DFT results

The (120) face of orthorhombic La5Ge3N [Pnma] was studied in r²SCAN+rVV10, where its surface energy σ equals 1.05 J/m².
Within r2SCAN, cubic TiTa3 [Fm-3m] is found to have a shear modulus G of 44 GPa and an E-modulus of 122 GPa.
rhombohedral Sr3Pd2 [R-3] was studied in r2SCAN, where its mass density equals 5.09 g/cc, its ΔE vs. competing phases equals -17 meV atom⁻¹, its cohesive energy equals 3.25 eV/atom and its total DOS at the Fermi energy equals 0.39 per eV per atom.
The (331) face of pyrochlore lutetium digermanate was studied in r2SCAN (remark: may be polar), where its surface energy σ equals 1.67 J/m².
Within LDA, an O interstitial defect (O_i) in monoclinic ScNi3As2 [C2/m] is found to have a binding energy of an extra oxygen atom to the host lattice of 1.89 eV, a volume change on inserting one O atom of 8.3 Å^3 and a net spin moment change of the simulation cell after inserting one oxygen atom of 0.00 μ_B.
The (012) surface of Hg2Mo2O7 [P2/c] was studied in r2SCAN, where its surface energy σ equals 0.33 J/m².
Within r2SCAN, hexagonal NdPdSn [P-62m] (remark: 4f moments left out) is found to have a total magnetic moment per atom of 0.00 Bohr magnetons per atom.
orthorhombic Si2BP [Pna21] was studied in r2SCAN, where its ΔHf equals -0.20 eV/atom.
Within r2SCAN, the (110) face of chalcopyrite copper indium selenide is found to have an adsorption energy of the undissociated H2O molecule with the r²SCAN meta-GGA of -0.85 eV.
The (311) surface of Sc2RuRh [Fm-3m] was studied in r²SCAN+rVV10, where its surface energy σ equals 2.47 J/m².
Within r2SCAN, triclinic Zn4Sn3RuP16O48 [P1] is found to have a bulk modulus K of 43 GPa.
La2MgPtO6 [P21/c] was studied in r2SCAN, where its bulk modulus K equals 158 GPa.
Within r²SCANh, Ag8InAs7Se16 [P-1] (no spin) is found to have a computed bandgap of 1.00 eV.
Interstitial Co in Cd2ZnSe2S [Cmc21] was studied in r²SCAN+rVV10, where its volume change on inserting one Co atom equals 19.4 Å^3 and its net spin moment change of the simulation cell after inserting one cobalt atom equals 1.92 μ_B.
The (001) face of tetragonal Nb2W3Mo4 [I4/mmm] was studied in r2SCAN, where its surface energy σ equals 3.35 J/m².
Nd8P4S3 [C2/m] was studied in r²SCAN+rVV10 (remark: 4f moments left out), where its total magnetic moment per atom equals 0.00 Bohr magnetons per atom.
SrSn3Se4 [R3m] was studied in r²SCAN+rVV10, where its total magnetic moment per atom equals 0.00 Bohr magnetons per atom.
Within r2SCAN, tetragonal Ti5N4 [I4/m] is found to have a ΔHf of -1.81 eV/atom.
Within r2SCAN, triclinic CuScTi9N9 [P-1] is found to have a mass density of 5.46 g/cc, a cohesive energy of 6.31 eV/atom and a total DOS at the Fermi energy of 0.38 per eV per atom.
Within r2SCAN, the (021) face of orthorhombic YSc4O [Cmcm] is found to have an E_vac − EF of 3.05 eV.
The (101) surface of KBaPSe4 [Pnma] was studied in band alignment in G0W0 (on r²SCAN's bands), where its G0W0 ionization potential of the most stable surface equals 5.84 eV and its EA (G0W0) equals 2.95 eV.
Within r2SCAN, Ni3Ir7 [C2/m] is found to have a shear modulus G of 158 GPa and an E-modulus of 405 GPa.
Within r2SCAN, the (001) face of monoclinic Th3RuTe2 [C2/m] is found to have an E_vac − EF of 4.38 eV.
orthorhombic Sc11Ga20VO48 [F222] was studied in r2SCAN, where its mass density equals 5.29 g/cc, its ΔE vs. competing phases equals 59 meV atom⁻¹ and its cohesive energy equals 5.68 eV/atom.
Within r2SCAN, a neutral N vacancy in ZnAl2GeN4 [I-42m] is found to have a change in total cell magnetization due to one vacancy of 1 μ_B.
orthorhombic germanium(II) telluride [Pnma] was studied in HSE06, where its computed minimum direct energy gap equals 0.82 eV and its computed Eg (with SOC) equals 0.58 eV. Measurements on GeTe (R3m) find an optical gap of 0.8 eV (crystalline, approximate absorption edge, probably Burstein-shifted above the true gap).
Ag2SnTeS2 [Imm2] was studied in r²SCAN+rVV10, where its mass density equals 5.44 g/cc, its ΔE vs. competing phases equals 67 meV atom⁻¹ and its cohesive energy equals 3.31 eV/atom.
triclinic Ag3TeS [P-1] was studied in a learned potential, where its energy difference E(lowest other structure found) − E(crystal) with both relaxed by an ML potential instead of DFT equals -29 meV atom⁻¹.
tetragonal silver indium disulfide was studied in HSE06+D3, where its computed minimum direct energy gap equals 1.56 eV, its computed Eg (with SOC) equals 1.55 eV, its mass density equals 5.02 g/cc and its ΔE vs. competing phases equals -17 meV atom⁻¹. As measured, it has a band gap of 1.86 eV (300 K, polarized electroreflectance), a band gap of 1.88 eV (chalcopyrite, 300 K, direct) and a density of 5 g/cm³ (chalcopyrite, X-ray).
The neutral Te vacancy (V_Te) in orthorhombic K2Cu2SnTe4 [Fmm2] was studied in HSE06, where its change in total cell magnetization due to one vacancy equals 0.00 μ_B.
Within r²SCAN+rVV10, the (100) face of cubic LiAl5O8 [F-43m] is found to have a surface energy σ of 1.37 J/m².
monoclinic ZnFeGe2O6 [C2/c] was studied in r²SCAN+U, where its ΔHf equals -1.79 eV/atom.